DFT results

[GGA-PBEsol] Au3Mg2Sb (space group P-3m1) (remark: without LO-TO splitting): highest phonon wavenumber at q = 0 (without LO–TO splitting) = 250 cm-1
[r²SCAN] bismuth(III) phosphate (BiPO4) (space group Cmcm) (remark: without LO-TO splitting): highest phonon wavenumber at q = 0 (without LO–TO splitting) = 1051 cm-1 [lab value: BiPO4 (P21/c): highest zone-centre phonon = 1076 cm⁻¹ (FTIR of powder)]